DFT results

Q: What does GGA-PBE give for rutile GeO2 (strained +1.5% in shear between [110] and [001])?
A: The ⟨d_NN⟩ is 1.895 angstrom, the smallest first-neighbour distance of oxygen is 1.889 angstrom and the longest O bond length in the first coordination shell is 1.950 angstrom.

Task: estimate the DFT-LDA result for BaO [P4/nmm].
Answer: V/N 18.7 Å3/atom

Task: estimate the PET-MAD-S 1.6 (machine-learned potential) result for Cr2WTiC2 [P4mm] (-0.75% uniaxial deformation along [110]).
Answer: E(ε) − E(0) 1.067 meV atom⁻¹ and uniaxial stress (tension positive) -4.087 GPa

Task: estimate the r2SCAN meta-GGA result for Ge3Sn [P63mc] (remark: doubtful).
Answer: N(E) within ~0.2 eV of E_F 0.032 states/eV per atom

Q: What does optB88-vdW give for PdPtTe2S2 [Pm] (-1.6% isotropic strain within the (001) plane)?
A: The V/N is 22.3 Å3/atom.

Q: What does PBE+D3 give for AgLiCO3 [P21/c] (ordering with P21 symmetry, 83% of pairs unlike) (remark: doubtful: it includes the strain energy of another functional's geometry)?
A: The energy measured from that of the P21 ordering with an unlike-pair fraction of 67% is -3.543 meV atom⁻¹.

Q: What does GGA-PBE give for Ni2LuC [P6222]?
A: The net magnetic moment μ is 0.00 μB/atom.

Q: What does r2SCAN meta-GGA give for BiCa3Cl3 [Pm-3m]?
A: The theoretical direct band gap is 2.162 eV.

Measurements on MoO3 (orthorhombic MoO3 type, Pnma) find a formation enthalpy of -180.3 kcal/mol, or -1.955 eV/atom (298 K).
Q: What does DFT-LDA give for epsilon-MoO3?
A: The enthalpy of formation is -2.08 eV atom⁻¹.

Task: estimate the r2SCAN meta-GGA result for a nanosheet of VCl3 (remark: not the ground state; doubtful: the run may have ended in a false, metastable or unconverged electronic or spin state).
Answer: work function 6.45 eV

As measured, InSb (F-43m) has a shear modulus of 22.1 GPa (isotropic average of measured elastic constants). As measured, InSb (zincblende, F-43m) has a Young's modulus of 61.9 GPa (isotropic polycrystal average).
Q: What does AM05 give for wurtzite InSb [P63mc] (remark: doubtful)?
A: The G_VRH is 19.32 GPa, the isotropic Young's modulus in the Voigt–Reuss–Hill (VRH) scheme is 50.14 GPa, the elastic stiffness c11 is 69.01 GPa, the elastic stiffness c12 is 33.12 GPa, the elastic stiffness c13 is 21.64 GPa and the elastic stiffness c33 is 81.64 GPa.

Task: estimate the PBE+U result for NiAuF3 [R-3].
Answer: a-axis length 5.168 angstrom and c-axis length 18.32 angstrom